Crystal & Space group & System & Functional & Remark & Result & measured \\
\hline
La$_{2}$PtAu & R$\bar{3}$m, #166 & - & GGA-PBEsol & - & cell volume per atom 27.5 A^3/atom & - \\
Sr2CaGaN3 & P4/mmm & +5.4% shear strain between [110] and [001] & r2SCAN meta-GGA & without LO-TO splitting & ω$_{max}$(Γ) 827 cm⁻¹ & - \\
Pb2BiNbO6 & P4/mmm & - & optB88-vdW & - & average DOS within approximately ±0.2 eV of the Fermi level 0.205 states/eV per atom & - \\
SrMnCuP2 & I-4m2 & - & HSE06 hybrid DFT & not the ground state; doubtful & cell volume per atom 19.1 A^3/atom & - \\
CaLaGaSi & Amm2, #38 & - & PET-MAD-S 1.6 (machine-learned potential) & - & lowest zone-centre optic mode frequency (negative when imaginary) 97.10 cm⁻¹ & - \\
AuIn$_{2}$ & Fm$\bar{3}$m, #225 & ε$_{biax}$ = +1% in the (110) plane & HSE06 hybrid DFT & - & cell volume per atom 24.0 A^3/atom & unstrained AuIn2 (Fm-3m): volume 22.91 Å³/atom (diffraction) \\
PtZn$_{3}$ & Pmm2, #25 & - & HSE12s & - & calculated bandgap 0.00 eV & - \\
Sc$_{5}$InN$_{6}$ & P$\bar{3}$m1, #164 & - & r2SCAN meta-GGA & - & electron effective mass m* 0.39 m_0 & - \\
Sc$_{4}$Ir$_{2}$Au & R$\bar{3}$m, #166 & - & r²SCAN+SOC & - & cell volume per atom 19.2 A^3/atom & - \\
Ag$_{3}$Ga & Pm$\bar{3}$m, #221 & - & optPBE-vdW & - & calculated bandgap 0.00 eV & - \\
Ti$_{2}$Pd$_{3}$Ag & P4mm, #99 & in the unit cell of Hf$_{2}$Pd$_{3}$Ag & rev-vdW-DF2 & - & average DOS within approximately ±0.2 eV of the Fermi level 0.512 states/eV per atom & - \\
Cd4MgZnSe5Te & Cm & -3% biaxial strain in the (001) plane, other dimensions held & PET-OMat-S (machine-learned potential) & - & energy relative to the unstrained structure 17.25 meV per atom; direction-averaged in-plane stress σ$_{ip}$ (positive for tension) -3.336 GPa & - \\
Rb$_{2}$ThAu$_{2}$Se$_{4}$ & C2/m, #12 & in the unit cell of Rb$_{2}$ThAu$_{2}$Te$_{4}$ & r2SCAN meta-GGA & - & mean nearest-neighbor separation 2.885 Å; avg. 1NN shell distance (Se site) 2.594 Å & - \\
SrZnO$_{2}$ & Pnma, #62 & under 8 GPa & r2SCAN meta-GGA & without LO-TO splitting & ω$_{max}$(Γ) 671 cm⁻¹ & - \\
PtTe & R$\bar{3}$m, #166 & (0001) plane strained biaxially by +1.6%, remaining dimensions unchanged & HSE06+D3(BJ) & - & average DOS within approximately ±0.2 eV of the Fermi level 0.372 states/eV per atom; average v$_{F}$ 9.811 10⁵ m/s; energy relative to the unstrained structure 8.513 meV per atom; direction-averaged in-plane stress σ$_{ip}$ (positive for tension) 3.760 GPa & - \\
La$_{2}$YCd & P4/mmm, #123 & - & GGA-PBEsol & - & formation enthalpy -0.11 eV/atom & - \\